3R-MoS2 [R3m, #160], two-dimensional crystal, 4 layers | DFT (LDA) (remark: doubtful) | ionization energy: 5.3 eV; vs experiment: MoS2 (2H monolayer, P63/mmc): ionisation energy = 6.02 eV (monolayer, UPS)